Calculations on the (010) surface of ordered Ta0.5Nb0.5 in No. 65 (18.5 Å thick layer) with r2SCAN yield a work function of 4.70 eV.

With GLLB-SC, we obtain for the (11-20) surface of ordered Cd0.5Zn0.5Te in No. 156 (4.5 Å thick layer) a calculated smallest direct gap of 4.025 eV.

Calculations on the (110) surface of CuInTe2 in I-42d (4.4 Å film) with HSE06 yield a calculated smallest direct gap of 1.792 eV. Measurements on bulk CuInTe2 (I-42d) find a band gap of 0.96 eV.

With PBEsol, we obtain for a P_S center in LaRbS2 in No. 166 (substituted fraction x = 1/14) a calculated widest gap near the Fermi level of 1.689 eV and a calculated gap between filled and empty levels of 0.019 eV. As measured, LaRbS2 (R-3m) has a band gap of 3.84 eV (doped, band edge in photoluminescence excitation).

Calculations on Ga2InP3 in No. 8 with PBEsol yield a lattice constant a of 14.61 Å, a lattice constant b of 3.931 Å, a lattice constant c of 9.447 Å and a β of the conventional cell of 105.8 °.

Calculations on a W_Ta center (site 2 of 2) in Ta4ZrC5 in No. 166 (with 8.33% tungsten) with vdW-DF-C09 yield a density of states within about 0.4 eV of the Fermi level of 0.309 states/eV per atom.

With PBE+D3(BJ), we obtain for the (111) surface of gold in No. 229 (16.2 Å thick layer) (remark: doubtful: it includes the strain energy of another functional's geometry) a surface energy of 1.54 J/m2. Experiment gives Au (Fm-3m) a mean surface energy of 1.39 J/m² (at the melting point).

With PET-OMat-S (machine-learned potential), we obtain for a neutral V_Ga center in Al2GaBN4 in No. 6 (32-atom host supercell, chemical potentials taken from the elemental phases) (remark: doubtful: it includes the strain energy of another functional's geometry) a formation energy of 6.18 eV.

Calculations on Bi2Sb4Te5Se in P3m1 with r2SCAN+D3(BJ) (remark: doubtful: it includes the strain energy of another functional's geometry) yield an energy of mixing from Bi6Te5Se and Sb6Te5Se in the P3m1 structure of 9.443 meV/atom.

Calculations on LaYSiGeO7 in No. 1 with PBEsol yield a shear modulus (Hill average) of 40.10 GPa, a Young's modulus (Hill average) of 108.0 GPa, a highest zone-centre vibration of the computed cell of 912.9 cm⁻¹ and an energy of mixing from YLaSi2O7 and YLaGe2O7 in the C2 structure of 5.434 meV/atom.

With r2SCAN+D3(BJ), we obtain for cubic K3Bi in Fm-3m (remark: doubtful: it includes the strain energy of another functional's geometry) a formation energy of -0.53 eV/atom. Measurements on K3Bi (P63/mmc) find a formation enthalpy of -226.5 kJ/mol.

With PBE+D3(BJ), we obtain for a neutral Mo vacancy (next to 2 S and 4 Se) in WMo2S3Se3 in Cm (27-atom cell, from the pure elements) a formation energy of 6.01 eV.